Simulation summary

Formula  Space group  System  experiment  Theory  Result
ZnTe  -  +1.5% biaxial strain in the (111) plane  unstrained ZnTe (F-43m): volume = 28.22 Å³/atom (diffraction)  MS2  atomic volume 28.4 Å3/atom
monoclinic GaZnCuSe<sub>3</sub>  Cm  -  -  r²SCAN  a 13.15 Å; b-axis lattice constant 3.971 Å; c-axis lattice parameter 5.631 Å; density 5.442 g/cc; average nearest-neighbor distance ⟨d<sub>NN</sub>⟩ 2.403 Å; interaxial angle β in the conventional cell 115.3 °
rhombohedral ordered In<sub>0.6</sub>Ga<sub>0.4</sub>P<sub>0.6</sub>As<sub>0.4</sub>  R3m  -  -  HSE06  atomic volume 24.6 Å3/atom
cubic MoLaRa<sub>2</sub>O<sub>6</sub>  Fm-3m  -1.5% biaxial strain in the (001) plane  -  r²SCAN+SOC  mean density of states in a window of roughly ±0.2 eV centred on E<sub>F</sub> 0.409 states/eV per atom; strain energy per atom 6.951 meV atom⁻¹; half-trace of the in-plane stress tensor (compression negative) -4.655 GPa